lithium magnesium mercury fluoride Li<sub>2</sub>MgHgF<sub>6</sub> in R3 by PET-MAD-S 1.6 (machine-learned potential) → ΔE<sub>f</sub> -2.88 eV per atom
SC16 aluminum arsenide, on the lattice of GaAs by GGA-PBEsol (remark: without LO-TO splitting) → ω<sub>max</sub>(Γ) 346 1/cm; vs measured: unstrained AlAs (zinc blende, F-43m): highest zone-centre phonon = 363 cm⁻¹ (Raman)
Mg<sub>2</sub>ScAu intermetallic in F-43m by r²SCAN → λ<sub>ep</sub> 0.218, 300 K electron mean free path 9.442 nm
scandium palladium copper germanide ScPdCuGe<sub>2</sub> in I-4m2 by HISS → calculated band-gap energy 0.00 eV
As<sub>2</sub>BiPS<sub>6</sub> in Pm by rVV10 → volume 23.3 Å³ per atom
tetragonal yttrium dicarbide by HSE (remark: without LO-TO splitting) → ω<sub>max</sub>(Γ) 1720 1/cm
HfO<sub>8</sub>SiSn<sub>2</sub> in Cmmm, on the lattice of Sn2GeSiO8 by r²SCAN → average nearest-neighbor distance ⟨d<sub>NN</sub>⟩ 1.858 Å, Hf-site bond length averaged over the 6 nearest neighbours 2.029 Å
silver cadmium aluminum telluride AgCd<sub>2</sub>AlTe<sub>4</sub> in I-42m, at 1.5 GPa by GGA-PBEsol (remark: doubtful) → average electronic part of the relative permittivity 8.946, n<sub>∞</sub> (orientational average) 2.991
Cd5SeTe4 in I-4 by LDA → m<sub>e</sub>* 0.04 mₑ
CrB-type GeY in Cmcm, -0.8% biaxial strain in the (001) plane by r²SCAN → volume 22.5 Å³ per atom
tin silicide Sn<sub>3</sub>Si<sub>5</sub> in R3m by r²SCAN → ΔE<sub>f</sub> 0.21 eV per atom
Ge<sub>6</sub>STe<sub>5</sub> in C2/m by r²SCAN (remark: doubtful: it includes the strain energy of another functional's geometry) → ΔE<sub>f</sub> 0.01 eV per atom
thortveitite (scandium disilicate), +2.4% biaxial strain in the (001) plane, other dimensions held by MS1 → calculated minimum vertical band gap 4.909 eV
Ca<sub>2</sub>PdSn<sub>3</sub> intermetallic in Cm by MACE-MPA-0 (machine-learned potential) → bulk modulus B<sub>0</sub> 48 GPa
BaCaF4 in I41/amd by PET-MAD-S 1.6 (machine-learned potential) → elastic stiffness c44 21.51 GPa, VRH Poisson's ratio 0.350, polycrystalline longitudinal elastic wave velocity v<sub>l</sub> 4.895 km/s, transverse sound velocity v<sub>t</sub> of the polycrystalline aggregate 2.349 km/s, elastic Debye temperature θ<sub>D</sub> 308.9 K
ScLa<sub>2</sub>Y intermetallic in P4/mmm by HSEsol → frequency of the lowest Γ-point optical mode (negative values denote imaginary frequencies) -34.95 1/cm
lithium manganese chloride LiMnCl<sub>6</sub> in C2/m by HSE → magnetization M 0.25 μ_B/atom
Be<sub>2</sub>Zn intermetallic in Fd-3m by N12 → density of states within about 0.2 eV of the Fermi energy 0.124 states/eV per atom, Voigt–Reuss–Hill shear modulus 112.0 GPa, Hill Young's modulus E<sub>H</sub> 257.5 GPa, elastic stiffness c11 262.3 GPa, elastic stiffness c12 52.34 GPa, elastic stiffness c44 117.0 GPa
S<sub>2</sub>Se<sub>4</sub>Zr<sub>3</sub> in P-3m1 by optB86b-vdW → volume 24.2 Å³ per atom
palladium silicide Pd<sub>3</sub>Si in Pm-3m, on the lattice of Ni3Si by r²SCAN → average nearest-neighbor distance ⟨d<sub>NN</sub>⟩ 2.450 Å, Pd-site bond length averaged over the 12 nearest neighbours 2.450 Å
NaBaAlH6 in F-43m by r²SCAN → frequency of the lowest Γ-point optical mode (negative values denote imaginary frequencies) 90.10 1/cm, average electronic part of the relative permittivity 3.636, n<sub>∞</sub> (orientational average) 1.907, n<sub>e</sub> − n<sub>o</sub> 0.000
AlGa<sub>2</sub>SbTe<sub>3</sub> in Cm by r²SCAN → frequency of the lowest Γ-point optical mode (negative values denote imaginary frequencies) 32.18 1/cm
Mo1 P4 Ta2 W1 in Pmm2 by r²SCAN → λ<sub>ep</sub> 0.295, 300 K electron mean free path 7.377 nm
Fe<sub>2</sub>Ni<sub>3</sub>Ag intermetallic in P4/mmm by vdW-DF-cx (remark: doubtful: it includes the strain energy of another functional's geometry) → ΔE<sub>f</sub> 0.08 eV per atom